Simulation summary

formula  symmetry  system  theory  remark  calculated Eg [eV]  measured
BaSrZr2O6  Amm2  +1.5% biaxial strain in the (100) plane  HSE06@PBE  -  5.18  -
Ge2SiN4  Pm  -  HSE06@PBE  -  4.43  -
SC16 GaAs  Pa-3  -  PBE0  doubtful: the k-mesh, or the interpolation on it, may be too coarse  0.60  GaAs (zincblende, F-43m): band gap = 1.43 eV
orthorhombic Pb2TiZrO6  Amm2  -  optB86b-vdW  -  2.23  -
In6SbAs2P3  P31m  -  PBEsol0  -  0.99  -
SrRu2As2  I4/mmm  -  r2SCAN  -  0.00  band gap = 0 eV (a metal, no gap)
RbKTiCl6  F-43m  +0.5% uniaxial strain along [001]  GW (G0W0 from PBEsol)  -  4.68  -
PtSSe  -  two-dimensional (2D) nanosheet, both in-plane lattice constants changed by +0.8%  PBEsol  -  1.45  -
trigonal MgCd2Te3  P3m1  uniaxial [11-20] strain of +2.4%  PBE  -  1.03  -
trigonal GaAlN2  P3m1  +2.4% isotropic strain within the (0001) plane  HSE06@PBE  -  3.60  -
tetragonal Si2CGe  I-42d  -  PBEsol  -  0.39  -
rhombohedral Ge3Si3N8  R3  uniaxial [0001] strain of -0.75%  mBJ  -  4.09  -
tetragonal Na2MnCoAs2  P-4m2  +0.8% isotropic strain within the (110) plane  PBEsol  doubtful  0.00  -
trigonal WMoSe3Te  P3m1  (0001) in-plane biaxial strain of +1.6%, no out-of-plane cell relaxation  rev-vdW-DF2  -  0.46  -
trigonal MgCd2ZnO4  P3m1  -  r2SCAN  -  0.48  -
graphite (C)  P63/mmc  +1% biaxial strain in the (0001) plane  r2SCAN+rVV10  -  0.00  unstrained C (graphite, P63/mmc): band gap = 0.0 eV (0 K)
K2AuInI6  P4/mmm  -  r2SCAN  -  0.00  -
orthorhombic Hf3Zr  Pmm2  -1.2% isotropic strain within the (010) plane  PBE  -  0.00  -
rhombohedral Ga8P7As  R3  +2% isotropic strain within the (0001) plane  HSE06@PBE  doubtful: the step to a band edge, which was taken from another method's bands, may not hold here  0.00  -
BiSb3S6  -  sheet  HSE06  -  1.22  -
Sr2ZrSnO6  I4/m  +2% biaxial strain in the (110) plane, other dimensions held  PBE  -  3.21  -
trigonal Sr2Bi2Te5  P-3m1  -  HSE06  -  0.00  -
cubic Sb  Pm-3m  at p = 1 GPa  PBE+D3(BJ)  -  0.00  Sb (amorphous) at ambient pressure: band gap = 0.1 eV
orthorhombic CsPbI2Br  Pmmm  Pmmm prior to relaxation  revPBE  -  2.28  -
rhombohedral Bi2SeTe2  R-3m  -  PBE+D3(BJ)  doubtful: the gap is so narrow that the bands may be crossed or inverted  0.05  band gap = 0.3 eV (kawazulite, rhombohedral tetradymite-type, single crystal, 295 K, infrared reflectance with Kramers-Kronig analysis)
InN  -  -  B3LYP  -  0.97  band gap = 0.7 eV (photoluminescence)
hexagonal AlBNP  P-6m2  at p = 1 GPa  HSE06@PBE  -  1.24  -
monoclinic CdHgS2  C2  -  HSE06@PBE  -  1.44  -
TiMoSe2Te2  -  two-dimensional (2D) nanosheet, lattice fixed to that of WMoSe2Te2  HSE03  -  0.00  -
PbGeSi2O8  C2/m  -  HSE06@PBE  -  3.12  -
Ag  Cmcm  -  PBE+rVV10L  -  0.00  Ag (Fm-3m): band gap = 0 eV (a metal, no gap)
trigonal Na2CoGaO4  P-3m1  -  PBE  doubtful  1.01  -